Computed values

Cu$_3$Hf$_2$Nb$_2$O$_{12}$ (space group No. 201) by r2SCAN+U → bulk modulus B 223 GPa
hafnium dichloride (space group No. 194) by r2SCAN+rVV10 → mean atomic volume 20.7 Å^3/atom
Ca$_2$MoRe$_2$O$_{12}$ (space group No. 15) by r2SCAN → mean atomic volume 14.3 Å^3/atom
KHg$_2$AlTe$_4$ (space group No. 152) by r2SCAN → E$_{form}$ -0.56 eV/atom
MgZnSb2 (space group Pca21), temperature: 600, bands: hse06, carriers: holes, doping: 19 by strained cells' stresses (r2SCAN) → longitudinal modulus M passed to AMSET 75 GPa
SrCaSe$_2$ (space group No. 166), temperature: 300, grain: 20 by r2SCAN+rVV10 → c-axis phonon thermal conductivity κ$_{ph}$ at T = 300 K (Boltzmann transport equation, r²SCAN meta-GGA) 9.98 W/(m·K)
Bi$_2$VTe$_4$ (space group No. 166) by HSE06 → computed minimum vertical gap between the valence and conduction bands 1.24 eV
orthorhombic germanium monosulfide by HSE06 → computed minimum vertical gap between the valence and conduction bands 1.71 eV, computed E$_g$ (with SOC) 1.71 eV; vs measured: smallest direct gap = 1.7 eV (single crystal, 20 K, photoreflectance), band gap = 1.65 eV (orthorhombic, direct)
PtAu2Al6 (space group Immm) by r2SCAN → mean atomic volume 17.8 Å^3/atom
MgZnSi$_2$P$_4$ (space group No. 7) by r2SCAN+rVV10 → mean atomic volume 19.8 Å^3/atom
(01$\bar{1}$1)-oriented Au$_2$Zn$_3$ surface (space group No. 164) by r2SCAN+rVV10 → E$_{vac}$ − E$_F$ 4.46 eV
LiSbSe2 (space group Fd-3m) by r2SCAN+rVV10 → mean atomic volume 22.8 Å^3/atom
half-Heusler LiAlGe by HSE06 → computed band-gap energy 0.41 eV
SrCa$_4$Ir (space group No. 87) by r2SCAN → E$_{form}$ -0.18 eV/atom
HgInO2 (space group R-3m) by r2SCAN → mean atomic volume 15.9 Å^3/atom
YBeVO$_4$ (space group No. 62) by HSE06 → computed minimum vertical gap between the valence and conduction bands 3.00 eV, computed E$_g$ (with SOC) 2.99 eV
RbGeF$_3$ (space group No. 33) by r2SCAN → total magnetic moment per atom 0.00 μB/atom
La$_2$MoO$_6$ (space group No. 142) by r2SCAN → E$_{form}$ -3.18 eV/atom
zirconium silicon selenide (space group No. 129) by PBEsol → phonon contribution to the resistivity at T = 300 K along the best-conducting axis 16.24 μΩ·cm, resistivity anisotropy ρ$_{max}$/ρ$_{min}$ 3.11, ρ$_{ph}$(77 K) from Ziman's resistivity formula 2.15 μΩ·cm, relative temperature coefficient of the electron-phonon resistivity, d(ln ρ)/dT, at 300 K 0.399 % per K, Drude transport lifetime τ$_{tr}$ at T = 300 K 39.6 fs, plasma frequency (PBEsol) 2.43 eV
TaNb$_5$AlSn (space group No. 25) by r2SCAN → ρ 9.10 g/cm^3, ΔE vs. competing phases 50 meV per atom, cohesive energy of the solid 6.07 eV/atom, D(E$_F$) 1.37 per eV per atom
TiW$_6$Re$_3$ (space group No. 123) by PBEsol → E$_{form}$ -0.10 eV/atom
VW2Se2S2 (space group P-1) by r2SCAN+rVV10 → lowest optical phonon frequency 106 1/cm
6H delafossite silver cobalt oxide (space group No. 194) by Boltzmann equation in r2SCAN+U → off-diagonal share of the phonon thermal conductivity at 300 K in an r2SCAN+U BTE calculation 2.56 %, r2SCAN+U BTE mode-averaged phonon linewidth normalized by frequency at 300 K 0.38 %, mean phonon thermal conductivity κ$_{ph}$ at 300 K calculated using r2SCAN with a Hubbard U correction 79.3 W/(m·K)
MnTiGeO5 (space group Pnma) by r2SCAN+U (remark: without LO-TO splitting) → highest phonon wavenumber at q = 0 (without LO–TO splitting) 913 1/cm